Simulation summary

compound & space group & system & theory & remark & result & measured \\
\hline
AlZnCuPd & F-43m, no. 216 & - & PET-OMat-S (machine-learned potential) & - & lowest Γ-point phonon frequency excluding acoustic modes (imaginary reported as negative) 122.4 cm^-1 & - \\
InHfMg$_2$ & P4/mmm, no. 123 & neutral interstitial indium, 32-atom host supercell & HSE12s & - & electronic density of states near the Fermi level (within about 0.4 eV) 0.320 states/eV per atom & - \\
Zn$_4$AgCa$_2$Ge$_3$ & P-4m2, no. 115 & - & DFT-PBEsol & - & cell parameter a 4.147 Å; lattice parameter c 10.83 Å & - \\
Hf4Sb2AsP & P-3m1 & (11-20) surface, 7.6 Å film & DFT-PBEsol & - & electronic density of states near the Fermi level (within about 0.2 eV) 0.639 states/eV per atom & - \\
Ca$_5$SrS$_6$ & C2/m, no. 12 & (010) slab, t$_{film}$ = 6.0 Å & rev-vdW-DF2 & - & electron affinity χ 3.05 eV & - \\
CaAg2Ga & Pnma & (100) surface, 7.7 Å film & DFT-PBEsol & - & work function Φ 2.94 eV & - \\
LaNiP & P63/mmc & Zn substituting for Ni, 1 in 12 & DFT-r2SCAN & - & energy of substitution 0.58 eV & - \\
Ga$_7$Ni$_5$Sc & C2, no. 5 & neutral scandium-on-gallium antisite defect (next to 5 Ga, 5 Ni and 2 Sc), 26-atom simulation cell, with respect to the elemental phases & MACE-MPA-0 (machine-learned potential) & - & formation energy E$_f$ 0.06 eV & - \\
UOTe & P4/nmm, no. 129 & - & DFT-r2SCAN & - & max. atomic spin moment m$_s$ 2.066 μ_B & ordered moment = 2.7 μB (for U, 78 K) \\
PdFe$_2$Ti$_3$ & P4/mmm, no. 123 & (110) slab, t$_{film}$ = 10.1 Å & r2SCAN+rVV10 & - & electronic density of states near the Fermi level (within about 0.2 eV) 0.700 states/eV per atom & - \\
Zn$_4$Mn$_3$Sc$_2$ & Fmmm, no. 69 & - & DFT-PBEsol & - & electronic density of states near the Fermi level (within about 0.4 eV) 0.714 states/eV per atom & - \\
Ga$_4$V$_2$Ca & I4/mmm, no. 139 & (101) slab, t$_{film}$ = 12.1 Å & HISS & doubtful: it includes the strain energy of another functional's geometry & surface energy σ 1.71 J m⁻² & - \\
spinel VMg$_2$O$_4$ & - & substitutional molybdenum impurity at the vanadium site, site fraction 1/4 & DFT (LDA) & - & electronic density of states near the Fermi level (within about 0.4 eV) 0.372 states/eV per atom; degree of spin polarisation around E$_F$ 96.00 %; total magnetic moment per cell 4.999 μ_B; max. atomic spin moment m$_s$ 1.293 μ_B & - \\
MoTe2 & P-6m2 & sheet, 2 layers & DFT (LDA) & - & electron affinity χ 4.11 eV & MoTe2 (P63/mmc): electron affinity = 4.14 eV (film, 5.6 nm, UPS valence edge combined with the Tauc gap) \\
VHfS$_2$Se$_2$ & Cm, no. 8 & 2D sheet, 2L & HSEsol & - & electronic density of states near the Fermi level (within about 0.2 eV) 0.143 states/eV per atom; degree of spin polarisation around E$_F$ 41.97 %; max. atomic spin moment m$_s$ 1.437 μ_B & - \\
Ga5AlAs4Sb2 & P3m1 & In substituting for Ga (site 1 of 5), 1 in 20 & HISS & - & calculated maximum bandgap in the neighbourhood of the Fermi energy 0.698 eV; calculated occupied-unoccupied gap 0.698 eV & - \\
ZnAu$_2$Ni & - & (110)-cut slab, thickness ≈ 8 Å, Cu substituted for the outermost Au & DFT-r2SCAN & - & electronic density of states near the Fermi level (within about 0.2 eV) 0.575 states/eV per atom & - \\
Fe$_4$MoTa & - & (10-10)-cut slab, thickness ≈ 8 Å, Co substituted for the outermost Fe & DFT-r2SCAN & doubtful & electronic density of states near the Fermi level (within about 0.2 eV) 1.008 states/eV per atom; degree of spin polarisation around E$_F$ -3.38 %; max. atomic spin moment m$_s$ 2.582 μ_B & - \\
Sr$_6$Sb$_3$O$_2$ & - & (101)-cut slab, ~15 Å thick, indexed on the ordered crystal's axes, outermost O replaced by S & DFT-PBEsol & - & work function Φ 3.45 eV & - \\
Sn$_2$In$_3$PdCa$_3$ & P-62m, no. 189 & (10-10) slab, t$_{film}$ = 6.5 Å & HSE03 & doubtful: it includes the strain energy of another functional's geometry & surface energy σ 0.81 J m⁻² & - \\
Sn3Ge2Si & Cm & - & PET-OMAD-S (machine-learned potential) & - & K$_0$ 53 GPa & - \\
Pb$_2$CaBr$_6$ & C2/m, no. 12 & 2D sheet, 2L & DFT (LDA) & - & cleaving energy 0.19 J m⁻² & - \\
Cu$_2$NiCo$_5$ & Pmm2, no. 25 & substitutional ruthenium impurity at the cobalt site (next to 8 Co and 4 Cu), site fraction 1/20 & DFT-PBEsol & doubtful & total magnetic moment per cell 33.48 μ_B & - \\
AuFr$_4$Cl$_3$ & Cmmm, no. 65 & - & DFT-r2SCAN & - & cell parameter a 10.22 Å; b-axis lattice constant 14.42 Å; lattice parameter c 5.085 Å & - \\
LiRbTeCl$_6$ & P312, no. 149 & (11-20) slab, t$_{film}$ = 9.9 Å & DFT-PBEsol & - & surface energy σ 0.25 J m⁻² & - \\
Zr$_4$ScSe$_8$ & R-3m, no. 166 & neutral argon at an interstitial site, 26-atom host supercell & EV93 & - & electronic density of states near the Fermi level (within about 0.4 eV) 0.422 states/eV per atom & - \\
Ba6TiO8 & Fm-3m & - & DFT-r2SCAN & doubtful: two programs disagree under PBEsol & electron effective mass m* 0.65 m_e & - \\
MgLaCu2 & P63/mmc & (10-10) surface, 11.9 Å film & HSE03 & - & calculated band gap 0.00 eV & - \\
C14 Os$_2$Sm & - & (10-10) slab, t$_{film}$ = 4.6 Å & DFT-PBEsol & - & work function Φ 2.90 eV & - \\
ordered Sn$_{0.25}$Si$_{0.25}$Ge$_{0.5}$ & P-3m1, no. 164 & (10-10) slab, slab thickness 7.1 Å, H-passivated & DFT-r2SCAN & - & E$_{vac}$ − E$_{VBM}$ 4.61 eV & - \\
Ba3SiO & Pnma & S substituting for O, 1 in 8 & MACE-MPA-0+D3(BJ) (machine-learned potential) & - & energy of substitution 2.13 eV & - \\
Si$_8$CGe$_7$ & Pm, no. 6 & - & r2SCAN+SOC & - & electronic density of states near the Fermi level (within about 0.4 eV) 0.058 states/eV per atom & - \\